First-principles data

With r²SCAN+rVV10, we obtain for ZnMgCuTe<sub>3</sub> (001) in P-1, no. 2 a vacuum work function of 6.45 eV.
Calculations on the (01-12) surface of Hf2TaW3 in R-3m with r²SCAN yield a vacuum work function of 3.82 eV.
With r²SCAN, we obtain for Os<sub>2</sub>Re<sub>3</sub>ZrSc<sub>2</sub> (02-21) in R-3m, no. 166 a specific surface energy of 2.57 J/m2.
With r²SCAN, we obtain for Fe<sub>13</sub>Y<sub>8</sub>Ba<sub>2</sub> in P-3m1, no. 164 a D<sub>calc</sub> of 5.33 g/cm3, a decomposition energy ΔE<sub>d</sub> (compound minus competing phases) of 113 meV per atom, an atomization energy per atom of 4.15 eV/atom and a density of states at the Fermi energy of 0.85 per eV per atom.
With r²SCAN+rVV10, we obtain for Ca<sub>3</sub>GeO<sub>6</sub> in Cmc2<sub>1</sub>, no. 36 a D<sub>calc</sub> of 3.69 g/cm3, a decomposition energy ΔE<sub>d</sub> (compound minus competing phases) of 81 meV per atom and an atomization energy per atom of 5.36 eV/atom.
With r²SCAN, we obtain for CuBSeS in Pna2<sub>1</sub>, no. 33 a V/N of 15.4 Å^3/atom.
Calculations on FeCo2Ga4 in I4/mmm with r²SCAN yield a bulk modulus K of 133 GPa.
With r²SCAN+D4, we obtain for AlNH<sub>3</sub>PO<sub>4</sub> in P3, no. 143 a shear modulus of 18 GPa and a modulus of elasticity in tension of 45 GPa.
With r²SCAN, we obtain for Ta<sub>2</sub>CSe<sub>2</sub> (0001) in P-3m1, no. 164 a specific surface energy of 0.04 J/m2.
With r²SCAN, we obtain for Mg5Zn4O9 in C2/m a calculated band gap E<sub>g</sub> of 2.87 eV.
With r²SCAN+rVV10, we obtain for AuGaTe2 in I-42d a V/N of 29.7 Å^3/atom.
With r²SCAN, we obtain for AlMg<sub>8</sub>Sc<sub>3</sub> in P-3m1, no. 164 a V/N of 22.3 Å^3/atom.
With r²SCAN, we obtain for Ho4IrAl in F-43m (remark: 4f moments left out) a net magnetization of 0.00 Bohr magnetons per atom.
With r²SCAN, we obtain for ScYSrO<sub>4</sub> in Pnma, no. 62 a calculated band gap E<sub>g</sub> of 4.11 eV.
With r²SCAN+rVV10, we obtain for Cr<sub>2</sub>Al<sub>2</sub>Se<sub>5</sub> in P6<sub>3</sub>/mmc, no. 194 a D<sub>calc</sub> of 4.54 g/cm3, a decomposition energy ΔE<sub>d</sub> (compound minus competing phases) of 48 meV per atom, an atomization energy per atom of 4.00 eV/atom and a density of states at the Fermi energy of 0.25 per eV per atom.
With r²SCAN, we obtain for AlTaCo<sub>2</sub> in P4/mmm, no. 123 a net magnetization of 0.50 Bohr magnetons per atom. As measured, AlTaCo2 (Fm-3m) has a saturation moment per atom of 0.375 μB.